Computed values

compound & symmetry & case & functional & remark & calculated smallest direct gap [eV] & experiment \\
\hline
CrMoO6 & - & sheet & LDA & - & 1.423 & - \\
CdMgPF & P-6m2 & - & LDA & - & 0.970 & - \\
Mg$_{2}$CdZnSe$_{4}$ & No. 166 & - & r2SCAN0 & - & 2.654 & - \\
SnSi$_{7}$ & No. 6 & -1% biaxial strain in the (001) plane & WC & doubtful: the gap is so narrow that the bands may be crossed or inverted & 0.160 & - \\
GaAl$_{5}$Sb$_{6}$ & No. 156 & - & HSE06@PBE & - & 1.153 & - \\
NaLiCo$_{2}$O$_{4}$ & No. 10 & - & PBEsol+U & - & 2.155 & - \\
zinc-blende BP & F-43m & -4.5% biaxial strain in the (111) plane & GW (G0W0 from PBE) & - & 3.405 & BP (F-43m): smallest direct gap 4.25 eV (film, photo- and electroreflectance) \\
Pb$_{2}$MgF$_{6}$ & No. 164 & - & HSE06@PBE & - & 6.108 & - \\
rutile TiO$_{2}$ & No. 136 & +2.4% biaxial strain in the (110) plane, other dimensions held & PBE & - & 1.789 & unstrained TiO2 (rutile, P42/mnm): smallest direct gap 3.2 eV \\
Pb3AsPO8 & R3m & at 2 GPa & r2SCAN & - & 3.839 & - \\
Cd2SeTe & P3m1 & - & PBE0@PBE & - & 1.662 & - \\
Ga$_{4}$TeSe$_{3}$ & No. 156 & - & HSE06@PBE & - & 1.095 & - \\
PtSe2 & - & sheet & PBEsol & - & 1.485 & - \\
wurtzite HgSe & P63mc & - & mBJ & doubtful: the gap is so narrow that the bands may be crossed or inverted & 0.115 & HgSe (F-43m): band gap 0.0 eV (zero-gap material) \\
α-Si$_{3}$N$_{4}$ & - & -2.4% uniaxial strain along [11-20] & HSE06@PBE & - & 6.247 & unstrained Si3N4 (P31c): optical gap 5.6 eV (powder, diffuse reflectance edge) \\
In$_{3}$BN$_{4}$ & No. 6 & - & PBE0 & - & 1.789 & - \\
CsLi$_{2}$Sb & No. 225 & - & HSEsol & - & 1.748 & - \\
YAlS$_{3}$ & No. 167 & - & GW (G0W0 from PBE) & - & 2.482 & - \\
Sr2ZrGeO6 & Fm-3m & at 5 GPa & HSE06@PBE & - & 6.407 & - \\
ScBiAl2O6 & R32 & - & HSE06 & - & 3.589 & - \\
Sr2SbNbO6 & Pmm2 & - & PW91 & - & 1.470 & - \\
HfO$_{2}$ & - & two-dimensional crystal, on the lattice of PtO2 & HSE06@PBE & - & 6.957 & - \\
AlTaC2 & P63mc & - & PBE0 & - & 2.542 & - \\
Mg4Zr2SiGeN8 & P1 & - & HSE06@PBE & - & 4.145 & - \\